* Ir₂FeLi (P4/mmm): r²SCAN enthalpy of formation -0.12 eV atom⁻¹
* Be₄ZnSe₅ (Imm2): r²SCAN enthalpy of formation -0.91 eV atom⁻¹
* CrLi₂O₄ (R3̄): r²SCAN enthalpy of formation -2.14 eV atom⁻¹; vs experiment: formation enthalpy -331.9 kcal/mol (298 K)
* Na3LuF6 (P-1): r²SCAN enthalpy of formation -3.52 eV atom⁻¹
* Nb2SnB (P63/mmc): r²SCAN enthalpy of formation -0.48 eV atom⁻¹
* AuAsTe₄ (P2/m): PBEsol enthalpy of formation -0.03 eV atom⁻¹
* LiGdCl4 (I41/a): r2SCAN+rVV10 enthalpy of formation -2.49 eV atom⁻¹
* PdSn2 (Fm-3m): r²SCAN enthalpy of formation -0.34 eV atom⁻¹; vs experiment: PdSn2 (I41/acd): formation enthalpy -150 kJ/mol (at 300 K, by direct drop calorimetry)
* CaHg3 (P63/mmc): r²SCAN enthalpy of formation -0.43 eV atom⁻¹; vs experiment: formation enthalpy -0.466 eV/atom (298 K, Knudsen effusion mass spectrometry)
* Tl₆Hg₂Ba (P3̄1m), spin polarization neglected: r2SCAN+rVV10 enthalpy of formation -0.17 eV atom⁻¹
* BiPbO₂Br (P4mm): r²SCAN enthalpy of formation -1.25 eV atom⁻¹
* NiSc (Pm3̄m): PBEsol enthalpy of formation -0.50 eV atom⁻¹; vs experiment: formation enthalpy -89.3 kJ/mol (give or take 0.024, by direct synthesis calorimetry)
* NaSbO₂ (Cc): r²SCAN enthalpy of formation -1.49 eV atom⁻¹
* Ga₂Ru₂Ba (Fddd): PBEsol enthalpy of formation -0.12 eV atom⁻¹
* TcSeS (F4̄3m): r²SCAN enthalpy of formation -0.68 eV atom⁻¹
* MoKSbO₆ (Ima2): r²SCAN enthalpy of formation -1.96 eV atom⁻¹
* CdSb₂Se₄ (R3̄m): r2SCAN+rVV10 enthalpy of formation -0.39 eV atom⁻¹
* Li₃NaN (P3m1): r2SCAN+rVV10 enthalpy of formation -0.31 eV atom⁻¹
* SrTeO₃ (P1): BEEF-vdW enthalpy of formation -1.96 eV atom⁻¹
* Ba2HgP2 (Ibam): r²SCAN enthalpy of formation -0.93 eV atom⁻¹
* KGe₃NbO₉ (P6̄c2): r²SCAN enthalpy of formation -2.14 eV atom⁻¹
* Hg₂Sr₃Te₂ (R3̄m): r²SCAN enthalpy of formation -1.33 eV atom⁻¹
* vacancy-ordered double perovskite PdCs₂Br₆: HSE06+D3 enthalpy of formation -1.15 eV atom⁻¹
* CuMgAs (P4/nmm): r²SCAN enthalpy of formation -0.43 eV atom⁻¹